platinum digermanide (PtGe₂) in Pnnm, -1% biaxial strain in the (001) plane by r2SCAN meta-GGA => lattice constant a 5.704 Å, lattice constant b 6.153 Å, lattice constant c 3.025 Å, density 10.65 g/cm³, mean distance to the nearest neighbour 2.495 Å, shortest distance from Ge to its first shell of neighbours 2.491 Å; vs experiment: PtGe2 (Pnnm): a = 5.779, b = 6.197, c = 2.914 Å (diffraction, on the paper's own axes)
Al₄NP₃ in P-43m by DFT-LDA (remark: without LO-TO splitting) => highest zone-center phonon frequency 526 cm-1
reidite (zirconium silicate) in I4₁/a, +0.5% biaxial strain in the (001) plane by rigid-ion Morse (force field) => energy relative to the unstrained cell 0.944 meV/atom, mean in-plane stress, positive in tension 3.016 GPa
Ta3NbSe16I2 in F222, -2% uniaxial strain along [001] by PET-OMat-S+D3(BJ) (machine-learned potential) => volume 25 Å³/atom
Mg4Zn3O7 in R-3m, +2.25% uniaxial strain along [0001] by GGA-PBEsol => mean transverse strain -0.476 %
Al₇GaP₈ in Pm by r2SCAN meta-GGA => lattice constant a 6.352 Å, lattice constant b 7.731 Å, lattice constant c 6.690 Å, density 2.560 g/cm³, mean distance to the nearest neighbour 2.368 Å, β of the conventional cell 90.00 °
HfS₄Sn in P-3m1, -0.5% uniaxial strain along [11-20] by HSE06@PBE => calculated band gap 1.8 eV
Al₃AsGaP₃ in R3m, +1% uniaxial strain along [0001] by DFT-LDA => calculated smallest direct gap 1.573 eV
TaNb2Se6 in C2/m, -3% biaxial strain in the (001) plane by PBE+D3(BJ) => longest distance from Nb to its first shell of neighbours 2.633 Å, strain normal to the (001) plane 1.803 %
CdO₂Zn in P-4m2, on the lattice of MgZnO2 by MACE-MPA-0 (machine-learned potential) => elastic constant C11 255.7 GPa, elastic constant C12 205.5 GPa, elastic constant C13 226.1 GPa, elastic constant C33 209.0 GPa, elastic constant C44 0.77 GPa
BaPbF2Cl2 in R-3m by GGA-PBE => calculated band gap 3.5 eV
BiPb in C2/m, +1.6% biaxial strain in the (001) plane, other dimensions held by GGA-PBE => density of states within about 0.2 eV of the Fermi level 0.556 states/eV per atom, energy relative to the unstrained cell 4.403 meV/atom, mean in-plane stress, positive in tension 1.192 GPa
Al₂NbRu₄Ti in R-3m, -1% biaxial strain in the (0001) plane by DFT-LDA => density of states within about 0.2 eV of the Fermi level 0.541 states/eV per atom
O₃TiY in Pm-3m, on the lattice of YAlO3 by r2SCAN meta-GGA => calculated band gap 0.0 eV; vs experiment: unstrained O3TiY (Pnma): band gap 1.0 eV (Mott gap, approximate)
titanium(III) oxide (Ti₂O₃) in R-3m, at 6 GPa by PBE+U => volume 18 Å³/atom; vs experiment: Ti2O3 (R-3c) at ambient pressure: volume 10.53 Å³/atom (diffraction)
GaN₂Y in Cm by PET-OMAD-S (machine-learned potential) => shear modulus (Hill average) 45.41 GPa, Young's modulus (Hill average) 122.5 GPa, Poisson's ratio (Hill average) 0.349, longitudinal speed of sound in a polycrystal 5.968 km/s, transverse speed of sound in a polycrystal 2.875 km/s, elastic Debye temperature 398.3 K
NbSi₄TiW₂ in Pmm2, -1% uniaxial strain along [010] by r2SCAN meta-GGA => longest distance from W to its first shell of neighbours 3.133 Å, mean transverse strain 0.448 %
Mo₇N₈W in P-6m2 by GGA-PBEsol => volume 10 Å³/atom
Ge₂SiSn in P-4m2, -2% uniaxial strain along [100] by DFT-LDA (remark: without LO-TO splitting) => highest zone-center phonon frequency 372 cm-1
Mo₃S₇TeW in P3m1, +2% biaxial strain in the (0001) plane by PBE+D3(BJ) => lattice constant a 3.253 Å, lattice constant c 24.44 Å, density 6.108 g/cm³, mean distance to the nearest neighbour 2.445 Å, shortest distance from Te to its first shell of neighbours 2.702 Å, longest distance from Te to its first shell of neighbours 2.702 Å
RbKCu2O4 in Amm2, +1.6% biaxial strain in the (001) plane, other dimensions held by GGA-PBEsol => energy relative to the unstrained cell 2.999 meV/atom, mean in-plane stress, positive in tension 1.779 GPa
Ti3InN in Pm-3m, +2.25% uniaxial strain along [110], other dimensions held by GGA-PBEsol => lowest optical phonon at the zone centre (negative if imaginary) 156.3 cm⁻¹
ScNbNi2 in Pm by PET-OMat-S (machine-learned potential) => bulk modulus 139 GPa
O3-sodium cobalt oxide, +1% uniaxial strain along [1-100] by WC (remark: doubtful) => hole mass (harmonic mean over directions) 4.544 m_e
strontium bromide iodide (SrIBr) in P4/nmm, at 1.5 GPa by PET-OMat-S (machine-learned potential) => volume 37 Å³/atom
Si₄Ti₃Zr in Pmm2 by GGA-PBEsol => volume 15 Å³/atom
Pd in Fm-3m by EAM (force field) => bulk modulus 195 GPa; vs experiment: bulk modulus 190.9 GPa (fcc)
AsEuISr in R3m, +6.75% shear strain between [1-100] and [0001] by GGA-PBEsol => net magnetic moment 1.7 μB/atom
In5P4As in I-4m2 by GGA-PBE => formation energy -0.2 eV/atom
CdO₂Sn in P4mm by r2SCAN+rVV10 => mean electron effective mass 0.34 m_e
InNbO₂Te₂ in P2₁, +2% uniaxial strain along [001] by GGA-PBEsol => longest distance from O to its first shell of neighbours 1.966 Å, mean transverse strain -0.316 %
tetragonal perovskite barium titanate, +1% biaxial strain in the (100) plane by GW (G₀W₀@PBE) => calculated band gap 3.4 eV; vs experiment: unstrained BaTiO3 (P4mm): band gap 3.25 eV